- TiVO4 in Cmmm: WC volume 10 Å³/atom
- GaP in R-3m: GFN1-xTB (tight binding) energy relative to the zinc blende structure 150.5 meV/atom
- B2NP in R3m: DFT-r2SCAN volume 9 Å³/atom
- Ge2Mn2O5 in P-3m1: PBE+U density of states within about 0.2 eV of the Fermi level 0.280 states/eV per atom, spin polarisation near the Fermi level 51.96 %, largest spin moment on one atom 3.322 μB
- Ru2Co5Ni in P4/mmm: DFT-PBEsol magnetic moment 0.8 μB/atom
- V2S3Se in P-6m2, ordering with P-6m2 symmetry, 20% of pairs unlike: DFT (LDA) magnetic moment 0.2 μB/atom
- NbVN2 in P-6: DFT-r2SCAN density of states within about 0.4 eV of the Fermi level 0.141 states/eV per atom
- SnSiO4 in Cmmm: DFT-PBEsol (remark: without LO-TO splitting) highest zone-center phonon 826 cm-1
- ZnHgSeTe in Pmm2: DFT-PBE bulk modulus 43 GPa
- BaTiO3 in Amm2, +1% biaxial strain in the (001) plane: rigid-ion Morse (force field) (remark: doubtful) energy relative to the unstrained cell 2.710 meV/atom, mean in-plane stress, positive in tension 3.336 GPa
- Ta2Nb3C5 in Amm2: DFT-PBE volume 12 Å³/atom
- Pd2NBr in P4_2: DFT-r2SCAN calculated band gap 0.0 eV
- Ca3In in Fm-3m, -1% biaxial strain parallel to (001): DFT-r2SCAN volume 32 Å³/atom
- MgZn3O4 in P3m1, +1% biaxial strain parallel to (0001): DFT-PBEsol hole mass (harmonic mean over directions) 0.614 m_e, energy relative to the unstrained cell 1.470 meV/atom, mean in-plane stress, positive in tension 2.080 GPa
- TiCo6Ge6 in P6/mmm, -1% biaxial strain parallel to (11-20): DFT-PBEsol lattice constant a 4.934 Å, lattice constant c 7.564 Å, density 8.644 g/cm³, mean distance to the nearest neighbour 2.399 Å, shortest distance from Ge to its first shell of neighbours 2.358 Å, longest distance from Ge to its first shell of neighbours 2.580 Å
- Co2Ni2Al3 in R-3m, +1.2% biaxial strain parallel to (0001): PET-OMat-S (machine-learned potential) energy relative to the unstrained cell 3.054 meV/atom, mean in-plane stress, positive in tension 3.221 GPa
- CaZnO2 in P-4m2: DFT-PBEsol (remark: without LO-TO splitting) highest zone-center phonon 477 cm-1
- KY2AgO4 in C2/m, -1.6% biaxial strain parallel to (010): HSE06@PBE calculated smallest direct gap 4.223 eV
- Ni3Fe4 in C2/m: DFT-PBEsol magnetic moment 1.7 μB/atom
- Hf3NbO8 in Pm-3m: r²SCAN+rVV10 bulk modulus 284 GPa
- A15 Ta3Si in Pm-3n: DFT-PBEsol density of states within about 0.2 eV of the Fermi level 1.079 states/eV per atom
- Au7Zn in P2/m: PW91 density of states within about 0.2 eV of the Fermi level 0.284 states/eV per atom
- W3MoS8 in Imm2, -0.8% biaxial strain in the (010) plane: GFN1-xTB (tight binding) hole mass (harmonic mean over directions) 1.034 m_e
- IrCo3 in P-6m2, +2% biaxial strain in the (0001) plane: DFT (LDA) density of states within about 0.2 eV of the Fermi level 1.396 states/eV per atom, mean Fermi velocity 2.503 10⁵ m/s, spin polarisation near the Fermi level 7.01 %, largest spin moment on one atom 1.617 μB
- Rb2CaH4 in I4/mmm, -3% biaxial strain parallel to (110): WC electron effective mass 0.71 m_e
- tungsten mononitride in P6_3mc, biaxially strained by -3.6% in the (0001) plane, cell otherwise fixed: DFT-PBE lowest optical phonon at the zone centre (negative if imaginary) 64.70 cm⁻¹
- Mn3BPO7 in Cm: DFT-r2SCAN magnetic moment 0.0 μB/atom
- manganous sulfide in P6_3/mmc, under an applied pressure of 2 GPa: DFT (LDA) magnetic moment 1.0 μB/atom
- wurtzite gallium mononitride: HSE06@PBE calculated band gap 3.2 eV [measured: band gap = 3.45 eV (wurtzite, 298 K)]
- Cu2InAlO4 in P-3m1, uniaxial [1-100] strain of +2.4%: DFT-PBE mean transverse strain -0.601 %
- In5Ga3Te3Se5 in Cm, uniaxial [010] strain of -2%: DFT (LDA) volume 28 Å³/atom
- indium(II) sulfide in P6_3/mmc: r²SCAN+rVV10+SOC volume 26 Å³/atom [measured: InS (Pnnm): volume = 23.29 Å³/atom (diffraction)]